PBE0 predicts that ordered MoSe1.5Te0.5 in P3m1, #156 (-3% biaxial strain in the (0001) plane) has a theoretical band gap of 1.8 eV. In experiments on MoSe1.5Te0.5 (alloy, P63/mmc), the optical gap is 1.42 eV (1 layer, photoluminescence peak). MACE-MPA-0 (machine-learned potential) gives beta-tin nitride in P6_3/m, #176 a shear modulus (Hill average) of 36.57 GPa, a Young's modulus (Hill average) of 100.2 GPa, an elastic constant C11 of 178.0 GPa, an elastic constant C12 of 103.3 GPa, an elastic constant C13 of 93.03 GPa and an elastic constant C33 of 223.5 GPa. Experiment gives Sn3N4 (γ, spinel, Fd-3m) a shear modulus of 64 GPa (nanoindentation). PBE gives Fe4Al13Si4 in F-43m, #216 a largest spin moment on one atom of 0.000 μB. LDA predicts that ordered In0.25Ga0.75N in Cm, #8 (-1.5% biaxial strain in the (100) plane) has a volume of 12 Å³/atom.